First-principles data

LDA+U run on CuSbSe2O8 in #6 finished: calculated minimum direct band gap = 0.891 eV
GW (G₀W₀@PBEsol) run on HfSiO4 in #119 finished: calculated minimum direct band gap = 6.234 eV
HSE06@PBE run on AgLiCl2 in #166 finished: calculated minimum direct band gap = 4.591 eV
HSE06@PBE run on ordered MoS0.5Se1.5, free-standing 2D crystal finished: calculated minimum direct band gap = 2.084 eV
HSE06@PBE run on Ge3Si5 in Cm, at 4 GPa finished: calculated minimum direct band gap = 1.070 eV
hybrid DFT (HSE06) run on ordered Hf0.5Ti0.5Sn0.5Si0.5O4 in #119, under an applied pressure of 12 GPa finished: calculated minimum direct band gap = 4.775 eV
optB88-vdW run on PdP2 in C2/c finished: calculated minimum direct band gap = 0.739 eV
HSE06@PBE run on Sn2OH2 in C2/m, +0.75% biaxial strain in the (010) plane finished: calculated minimum direct band gap = 0.767 eV
DFT (LDA) run on Mg3SeTe2 in #44, +2.25% biaxial strain parallel to (010) finished: calculated minimum direct band gap = 2.054 eV
DFT (r2SCAN) run on TaSbO5 in #107, under an applied pressure of 2.5 GPa finished: calculated minimum direct band gap = 2.666 eV
WC run on ordered SrZr0.5Ti0.5O3 in #25, under an applied pressure of 2 GPa finished: calculated minimum direct band gap = 2.758 eV
DFT-PBE run on NaSbTe2 in P3m1 finished: calculated minimum direct band gap = 0.448 eV; vs measured: NaSbTe2 (alloy, Fm-3m): band gap 0.47 eV